First-principles data

Formula, Space group, Case, lab value, Theory, Remark, Result
Cd3ZnTe4, Amm2, -3% uniaxial strain parallel to [100], -, bond-order (force field), -, lowest optical phonon frequency at Γ (imaginary shown as negative) 49.13 1/cm
Cd2AgZn, P4mm, -, -, HSE06, -, "near-Fermi-level density of states (DOS, window half-width ≈ 0.2 eV) 0.225 states/eV per atom; average band velocity magnitude at EF 13.56 10⁵ m/s"
HfZrTa2Se8, C2/m, -, -, MS0, doubtful: it includes the strain energy of another functional's geometry, ΔHf -1.02 eV atom⁻¹
Cu2Al, P-3m1, -, -, SevenNet-l3i5 (machine-learned potential), -, atomic volume 12.6 A^3/atom
TiS, P-6m2, -, -, rVV10, -, "near-Fermi-level density of states (DOS, window half-width ≈ 0.2 eV) 0.209 states/eV per atom; average band velocity magnitude at EF 2.090 10⁵ m/s"
Ag2Cu3Al2, C2/m, -2% uniaxial strain along [001], -, PET-MAD-S 1.6 (machine-learned potential), -, total energy per atom referenced to zero strain 0.969 meV per atom; axial stress under uniaxial loading (tensile positive) -1.089 GPa
HfFeIrIn, F-43m, -, -, r2SCAN, -, a-axis lattice constant 6.343 Å; mass density 14.09 g/cm3; mean distance to the closest neighbouring atom 2.746 Å; minimum first-shell distance around Fe 2.746 Å; longest Fe–neighbour distance in the first coordination sphere 2.746 Å
InGaAl2N4, P-42m, under biaxial strain of +2.4% in the (110) plane, -, PET-OMat-S (machine-learned potential), -, "κl,avg (300 K) 60.23 W/m·K; lattice thermal conductivity perpendicular to the c axis at room temperature 64.92 W/m·K; phonon thermal conductivity along the c-axis at room temperature 50.86 W/m·K; mean κ_lat of the monoisotopic crystal at room temperature 61.13 W/m·K"
NiTe, Cmcm, -, -, r2SCAN, -, resistivity ρ at 300 K 15.9 uOhm cm
Sn2Ge5C, Cmm2, -, -, OFR2, -, atomic volume 22.0 A^3/atom
CdGeBr4, C2/m, -, -, GW (G0W0 from HSE06), -, calculated bandgap energy 4.04 eV
β-NaFeO2-type ZnGeN2, -, under biaxial strain of +0.75% in the (001) plane, unstrained ZnGeN2 (Pna21): volume = 11.40 Å³/atom (diffraction), PBEsol, -, atomic volume 11.4 A^3/atom
ZnTe, P6422, shear strain of +2.25% between the [0001] and [1-100] directions, -, r2SCAN, -, lowest optical phonon frequency at Γ (imaginary shown as negative) 51.93 1/cm
CaGe, Cmcm, -, -, MACE-MPA-0 (machine-learned potential), -, maximum zone-centre phonon frequency ω_max of the modelled cell 210.9 1/cm
CdZnHg2STe3, Amm2, under biaxial strain of -2.4% in the (001) plane, -, PET-OMat-S (machine-learned potential), -, total energy per atom referenced to zero strain 5.003 meV per atom; average in-plane stress (tensile positive) -1.060 GPa
Sc2SnS4, C2/m, -, -, PET-OMat-S (machine-learned potential), -, elastic Debye temperature θD 328.4 K